Simulation summary

According to Tersoff (force field), beta-quartz silica (biaxial ε∥ = -1.2%, (10-10) plane) has an elastic strain energy of 1.934 meV/atom and an average in-plane stress (tensile positive) of -1.807 GPa.
At the PBEsol+D3 level, defect chalcopyrite zinc indium selenide shows a formation energy from the elements of -0.58 eV/atom.
According to DFT-LDA, MgHg3S2Se2 (Cm) (remark: doubtful: so small a gap may close between the k-points) has a theoretical E_gap of 0.03 eV.
According to GGA-PBEsol, Au5Sn (R32) (-0.8% biaxial strain in the (10-10) plane) has a cell volume per atom of 17.8 Å³/atom. As measured, unstrained Au5Sn (R32) has a volume of 17.88 Å³/atom (diffraction).
According to r²SCAN, monoclinic HgZn5Te6 (#8) (biaxial ε∥ = -2%, (100) plane) has a theoretical E_gap of 1.33 eV.
According to PET-OMAD-S (machine-learned potential), orthorhombic Lu2Ru2GeSi (#31) (remark: without LO-TO splitting) has an ω_max(Γ) of 350 1/cm.
At the GGA-PBEsol level, tetragonal MgHgS2 (#115) (biaxial ε∥ = -1.2%, (001) plane) shows a lattice parameter along the a axis of 4.064 angstrom, a lattice parameter c of 5.760 angstrom, a crystal density of 5.046 g/cm3, an avg. NN distance rNN of 2.467 angstrom, a d_min(Mg–first shell) of 2.442 angstrom and a longest center-to-vertex distance in the Mg coordination polyhedron of 2.442 angstrom.
At the DFT-LDA level, orthorhombic SRO (#74) (biaxial ε∥ = +1.5%, (001) plane) shows a DOS near EF (about ±0.2 eV) of 0.700 states/eV per atom, a near-EF spin polarization of -13.53 % and a largest local magnetic moment (spin contribution) of 1.066 μ_B. Experiment gives SrRuO3 (Pnma) an ordered moment of 1.4 μB (for Ru, at a low temperature, by neutron diffraction, on a powder).
At the GGA-PBEsol level, tetragonal yttrium orthoaluminate (#140) shows a lowest optical phonon frequency at Γ (imaginary shown as negative) of -171.0 1/cm.
According to GGA-PBE, orthorhombic tin dioxide (#20) has a cell volume per atom of 23.5 Å³/atom. Experiment gives SnO2 (P42/mnm) a volume of 11.91 Å³/atom (diffraction).
At the GGA-PBEsol level, monoclinic Sc5YN6 (#12) shows a crystal density of 4.707 g/cm3, an avg. NN distance rNN of 2.212 angstrom, a lattice parameter along the a axis of 13.99 angstrom, a lattice constant b of 3.208 angstrom, a lattice parameter c of 6.424 angstrom and a β (conventional cell) of 103.3 deg.
At the GGA-PBE level, NiAs-type SnCu (+0.75% strain applied along the [0001] axis) (remark: doubtful) shows an elastic strain energy of 0.457 meV/atom.